DFT results

In4NP2Sb (space group P3m1); PET-OMat-S (machine-learned potential); E_f: 0.0 eV atom⁻¹
TlGa₃Al₂P₆ (space group P3m1); DFT-HSE06; computed direct gap E_g,dir: 1.386 eV
AsB₃O₆ (space group C2); DFT-r2SCAN (remark: doubtful: two programs disagree under PBEsol); lattice parameter a: 6.992 Å; b: 5.069 Å
MgV₂I₆ (space group C2/m); HSE06+D3(BJ); maximum site-projected spin moment: 2.804 Bohr magnetons
B3AlAsSb3 (space group P3m1); DFT-HSE06; min. optical phonon freq. at Γ (imag. as negative): 47.16 cm-1
LaTiPd₂Zn (space group I4̄m2); DFT-PBEsol; V/N: 19 Å³ per atom
Ta₆Te₃S (space group Amm2); vdW-DF-cx; electronic density of states near the Fermi level (within about 0.4 eV): 0.555 states/eV per atom
TaAlCo₄ (space group F4̄3m); DFT-PBEsol; V/N: 12 Å³ per atom
K₂ThCu₂S₄ (space group C2/m); r²SCAN+D3(BJ); V/N: 23 Å³ per atom
RbPdH₃ (space group P6₃/mmc); DFT (LDA) (remark: without LO-TO splitting); top zone-centre optical mode: 1472 cm-1
Lu₂WO₆ (space group I4̄2m); DFT-HSE06 (remark: without LO-TO splitting); top zone-centre optical mode: 1016 cm-1
Sr₂CN₂F₂ (space group P3̄m1); optPBE-vdW; V/N: 17 Å³ per atom
NaBiSe2 (space group R-3m); DFT-HSE06; E_f: -0.8 eV atom⁻¹
NaIrTe₂ (space group R3m); DFT-PBEsol (remark: without LO-TO splitting); top zone-centre optical mode: 186 cm-1
Pb₂MgSnTe₄ (space group R3̄m); DFT-r2SCAN; computed energy band gap: 0.6 eV
Au₂In₂BiSb (space group P4̄m2), (001) biaxial strain, ε_∥ = +3%, ε_⊥ = 0; DFT-PBEsol; computed energy band gap: 0.0 eV
La₂TiTe (space group R3̄m), cell parameters taken from La₂IrTe; DFT-PBEsol; electronic density of states near the Fermi level (within about 0.2 eV): 1.462 states/eV per atom; avg. Fermi velocity v_F: 2.192 10⁵ m/s; spin polarization near the Fermi level: 41.72 %; maximum site-projected spin moment: 1.423 Bohr magnetons
CdZnTe₂ (space group Pmm2), (001) biaxial strain, ε_∥ = +2%, ε_⊥ = 0; DFT-PBEsol (remark: without LO-TO splitting); top zone-centre optical mode: 178 cm-1
CsRbLiGaH₆ (space group P3m1); DFT-r2SCAN; harmonic mean of the directional hole effective masses: 0.896 m₀
MnTe₂ (manganese ditelluride) (space group P3̄m1); rVV10; electronic density of states near the Fermi level (within about 0.2 eV): 0.572 states/eV per atom; avg. Fermi velocity v_F: 4.262 10⁵ m/s; spin polarization near the Fermi level: 23.58 %; modulus of rigidity (Hill average): 14.64 GPa; Young's modulus (Voigt–Reuss–Hill average): 38.64 GPa; elastic constant C11: 68.67 GPa
BaPbTe2 (space group R-3m); PET-MAD-S 1.6 (machine-learned potential); E_f: -1.3 eV atom⁻¹
TaNb₆Zn (space group Pm3̄); DFT-r2SCAN; V/N: 18 Å³ per atom
LiRu₂Si (space group Fm3̄m); MACE-MPA-0 (machine-learned potential); V/N: 12 Å³ per atom
SiS₂ (silicon disulfide) (space group Pnnm); rSCAN; V/N: 17 Å³ per atom [measured: SiS2 (I-42d): volume 21.34 Å³/atom (diffraction)]